Task: estimate the DFT (LDA) result for SnNi<sub>6</sub>Sb (P-6m2, no. 187).
Answer: average volume per atom 12.1 Å3/atom

Q: What does DFT-PBEsol give for Zn3S2Se (R3m) (+1.5% biaxial strain in the (0001) plane)?
A: The average volume per atom is 20.6 Å3/atom.

Q: What does r²SCAN+rVV10+SOC give for ZrV2C2 (R-3m)?
A: The average volume per atom is 11.7 Å3/atom.

Q: What does DFT-PBEsol give for MoTi<sub>3</sub>Si<sub>2</sub> (Fmm2, no. 42)?
A: The average volume per atom is 14.8 Å3/atom.

Task: estimate the DFT-HSE06 result for AlZnMg (Imma, no. 74).
Answer: average volume per atom 17.9 Å3/atom

Q: What does DFT-PBEsol give for SiSn (P6<sub>3</sub>mc, no. 186) (-1.5% equibiaxial strain in (0001))?
A: The average volume per atom is 26.3 Å3/atom.

Task: estimate the DFT-r2SCAN result for Sn<sub>3</sub>Si<sub>5</sub>GeC<sub>3</sub> (Cm, no. 8) (+3% equibiaxial strain in (001)).
Answer: average volume per atom 19.2 Å3/atom

Task: estimate the DFT-r2SCAN result for Ag<sub>3</sub>As<sub>11</sub> (Cm, no. 8).
Answer: average volume per atom 25.0 Å3/atom

Task: estimate the r²SCAN+D3(BJ) result for As<sub>4</sub>Te<sub>5</sub> (P2<sub>1</sub>/m, no. 11).
Answer: average volume per atom 33.0 Å3/atom

Q: What does DFT-r2SCAN give for GeZr2O6 (Cm)?
A: The average volume per atom is 12.5 Å3/atom.

Q: What does DFT-r2SCAN give for Ag<sub>8</sub>Ca<sub>3</sub>Sr (Cm, no. 8)?
A: The average volume per atom is 23.7 Å3/atom.

Task: estimate the r²SCAN+SOC result for Al<sub>4</sub>GaP<sub>4</sub>As (R3m, no. 160).
Answer: average volume per atom 20.9 Å3/atom

Q: What does DFT-r2SCAN give for Pb<sub>2</sub>SeTe (R-3m, no. 166) (+1.5% equibiaxial strain in (0001))?
A: The average volume per atom is 32.5 Å3/atom.

Q: What does DFT-PBEsol give for CuCdInS3 (Cm)?
A: The average volume per atom is 22.0 Å3/atom.

Q: What does DFT-r2SCAN give for Ga<sub>5</sub>Sr (P6/mmm, no. 191)?
A: The average volume per atom is 20.8 Å3/atom.

Task: estimate the DFT-PBEsol result for HgMg3S4 (R3m).
Answer: average volume per atom 23.2 Å3/atom

Measurements on Ti2Se (Pnnm) find a volume of 16.46 Å³/atom (diffraction).
Task: estimate the WC result for Ti<sub>2</sub>Se (P6<sub>3</sub>/mmc, no. 194).
Answer: average volume per atom 17.0 Å3/atom

Task: estimate the HISS result for Ta3Mn3Ir3Al2Tl (Imm2).
Answer: average volume per atom 14.5 Å3/atom

Task: estimate the DFT-r2SCAN result for Zn<sub>2</sub>GeTe<sub>4</sub> (I-42m, no. 121).
Answer: average volume per atom 31.0 Å3/atom

Q: What does EAM (force field) give for W<sub>7</sub>Ta (P4/mmm, no. 123)?
A: The average volume per atom is 16.1 Å3/atom.

Q: What does r²SCAN+rVV10 give for CsRbCaThSe4 (P2/m, no. 10)?
A: The average volume per atom is 33.3 Å3/atom.

Q: What does DFT-PBEsol give for Sn<sub>2</sub>BaO<sub>3</sub> (C2/c, no. 15)?
A: The average volume per atom is 20.3 Å3/atom.

Task: estimate the PET-MAD-S 1.6 (machine-learned potential) result for GaAlY<sub>6</sub>Se<sub>4</sub> (C2/m, no. 12).
Answer: average volume per atom 25.4 Å3/atom

Q: What does DFT-PBEsol give for MoZnSe<sub>4</sub> (P2/c, no. 13)?
A: The average volume per atom is 21.6 Å3/atom.

Q: What does r²SCAN+SOC give for GePbSi2C3Sn (Cm)?
A: The average volume per atom is 15.8 Å3/atom.

Q: What does DFT-r2SCAN give for OsNbLiSi (F-43m, no. 216)?
A: The average volume per atom is 13.8 Å3/atom.

Q: What does DFT-HSE06 give for HgNa<sub>2</sub>SiS<sub>4</sub> (I-42m, no. 121) (-3% uniaxial deformation along [110])?
A: The average volume per atom is 24.0 Å3/atom.

Experimentally, unstrained CuO (C2/c) has a volume of 9.85 Å³/atom (diffraction).
Q: What does DFT-HSE06 give for cupric oxide (P4<sub>2</sub>/mmc, no. 131) (+3% equibiaxial strain in (100))?
A: The average volume per atom is 11.2 Å3/atom.

Q: What does CHGNet 0.3.0 (machine-learned potential) give for GaYCO (R-3m, no. 166) (-4.5% uniaxial deformation along [1-100])?
A: The average volume per atom is 13.9 Å3/atom.

Q: What does PET-OMat-S (machine-learned potential) give for Mn<sub>7</sub>TiGe<sub>4</sub> (C2/m, no. 12)?
A: The average volume per atom is 13.7 Å3/atom.

Task: estimate the DFT-PBEsol result for RuFrCl<sub>2</sub>F<sub>4</sub> (P-1, no. 2) (remark: not the ground state).
Answer: average volume per atom 22.4 Å3/atom

Q: What does DFT-HSE06 give for Ga<sub>2</sub>AlAg<sub>3</sub>Au<sub>3</sub>Y<sub>3</sub> (Imm2, no. 44)?
A: The average volume per atom is 19.7 Å3/atom.